{"formula": "Au5In2Sb2", "sg": "#164", "xc": "MS-B86bl", "volume [Å³ per atom]": 22}
{"formula": "LaCoSi", "sg": "#129", "xc": "DFT (LDA)", "magnetic moment [μB per atom]": 0.0}
{"formula": "LiCa2RuO6", "sg": "#87", "case": "-0.8% uniaxial strain along [110]", "xc": "PBEsol+DMFT", "largest lasting moment of a d shell in the paramagnet [μB]": 0.531, "largest instantaneous moment of a d shell [μB]": 1.752, "mass enhancement of the quasiparticles": 1.361}
{"formula": "ReRu3Co2", "sg": "#38", "xc": "SevenNet-l3i5 (machine-learned potential)", "shear modulus (Hill average) [GPa]": 70.68, "Young's modulus (Hill average) [GPa]": 195.8, "Poisson's ratio (Hill average)": 0.385, "longitudinal speed of sound in a polycrystal [km/s]": 5.455, "transverse speed of sound in a polycrystal [km/s]": 2.361, "elastic Debye temperature [K]": 335.5}
{"formula": "Mn4VFeTi2N2", "sg": "I4/mmm", "xc": "DFT-PBEsol", "remark": "doubtful", "spin polarisation near the Fermi level [%]": -28.46}
{"formula": "Fe4Co4N", "sg": "#139", "xc": "MACE-MPA-0 (machine-learned potential)", "volume [Å³ per atom]": 11}
{"formula": "ZnSiSe", "sg": "#156", "xc": "DFT (LDA)", "formation energy [eV per atom]": 0.0}
{"formula": "Au3Cd", "sg": "I4/mmm", "experiment": "Au3Cd (P4/mmm): volume = 17.46 Å³/atom (diffraction)", "xc": "DFT-PBEsol", "volume [Å³ per atom]": 17}
{"formula": "MnCr6Ga6", "sg": "Immm", "xc": "DFT-r2SCAN", "remark": "doubtful", "magnetic moment [μB per atom]": 0.4}
{"formula": "9R-BaGeO3", "sg": "#166", "experiment": "BaGeO3 (hexagonal): density = 4.73 g/cm³", "xc": "DFT-HSE06", "density [g/cm³]": 6.591, "mean distance to the nearest neighbour [Å]": 2.090, "lattice constant a [Å]": 5.671, "lattice constant c [Å]": 21.00, "mean distance from the Ge site to its 6 nearest neighbours [Å]": 1.913}
{"formula": "Co2In", "sg": "#194", "xc": "optB88-vdW", "remark": "doubtful: it includes the strain energy of another functional's geometry", "formation energy [eV per atom]": 0.4}
{"formula": "W", "sg": "#227", "case": "+0.75% biaxial strain in the (001) plane", "experiment": "unstrained W (Im-3m): band gap = 0 eV (a metal, no gap)", "xc": "vdW-DF3-opt2", "calculated band gap [eV]": 0.0}
{"formula": "VPt3Se6Te2", "sg": "#156", "case": "+2% uniaxial strain along [11-20], other dimensions held", "xc": "SCAN+rVV10", "magnetic moment [μB per atom]": 0.1}
{"formula": "ordered Mg0.4Hg0.6Te", "sg": "#119", "case": "-0.8% biaxial strain in the (001) plane", "xc": "DFT-PBEsol", "volume [Å³ per atom]": 34}
{"formula": "Ge3Sn4C3", "sg": "#160", "case": "at 10 GPa", "xc": "DFT-r2SCAN", "lattice constant a [Å]": 3.212, "lattice constant c [Å]": 58.02, "density [g/cm³]": 7.002, "mean distance to the nearest neighbour [Å]": 2.142, "shortest distance from Sn to its first shell of neighbours [Å]": 2.132, "longest distance from Sn to its first shell of neighbours [Å]": 3.212}
{"formula": "ZrFe4Al8", "sg": "#139", "case": "at 5 GPa", "xc": "DFT-HSE06", "calculated band gap [eV]": 0.0}
{"formula": "Ti3VB4", "sg": "#8", "case": "+0.75% uniaxial strain along [100]", "xc": "DFT-PBEsol", "density of states within about 0.2 eV of the Fermi level [states/eV per atom]": 0.484, "energy relative to the unstrained cell [meV/atom]": 0.509, "uniaxial stress, positive in tension [GPa]": 2.966}
{"formula": "SrMg3PbN4", "sg": "#8", "xc": "MS-PBEl", "remark": "doubtful", "hole mass (harmonic mean over directions) [m_e]": 1.771}
{"formula": "Mn3Ga4", "sg": "#71", "xc": "DFT-r2SCAN", "remark": "doubtful: it includes the strain energy of another functional's geometry", "formation energy [eV per atom]": -0.1}
{"formula": "Ta4W3Ru", "sg": "C2/m", "xc": "MACE-MPA-0 (machine-learned potential)", "formation energy [eV per atom]": -0.2}
{"formula": "Y12AlSn3", "sg": "#123", "case": "+2.25% shear strain between [110] and [001]", "xc": "DFT-PBEsol", "density of states within about 0.4 eV of the Fermi level [states/eV per atom]": 1.194, "energy relative to the unstrained cell [meV/atom]": 1.640, "shear stress [GPa]": 0.870}
{"formula": "PuCo2Si2", "sg": "#69", "case": "+1.5% uniaxial strain along [100]", "xc": "DFT-r2SCAN", "density of states within about 0.4 eV of the Fermi level [states/eV per atom]": 0.755, "spin polarisation near the Fermi level [%]": -3.72, "largest spin moment on one atom [μB]": 4.915}
{"formula": "Fe2Si", "sg": "#164", "case": "+1.6% uniaxial strain along [0001]", "xc": "SevenNet-l3i5 (machine-learned potential)", "volume [Å³ per atom]": 11}
{"formula": "Sr2BiI", "sg": "#166", "xc": "DFT-PBEsol", "elastic Debye temperature [K]": 153.2}